{"formula": "fergusonite yttrium niobate", "sg": "C2/c", "xc": "HSE06@PBE", "calculated largest spacing between adjacent energy levels near the Fermi level [eV]": 5.639, "calculated electronic gap between occupied and empty levels [eV]": 5.639, "lab value": "optical gap 4.3 eV (luminescence excitation spectrum)"}
{"formula": "sulvanite Cu3VS4", "sg": "P-43m", "xc": "B3LYP+D3(BJ)", "calculated largest spacing between adjacent energy levels near the Fermi level [eV]": 2.390, "calculated electronic gap between occupied and empty levels [eV]": 2.390, "lab value": "band gap 1.55 eV (powder, optical spectroscopy)"}
{"formula": "Hf2GeSiO8", "sg": "I-4", "xc": "DFT-r2SCAN", "calculated largest spacing between adjacent energy levels near the Fermi level [eV]": 5.236, "calculated electronic gap between occupied and empty levels [eV]": 5.236}
{"formula": "Pb3ZrTi2O9", "sg": "Pm", "xc": "DFT-HSE06", "calculated largest spacing between adjacent energy levels near the Fermi level [eV]": 3.326, "calculated electronic gap between occupied and empty levels [eV]": 3.326}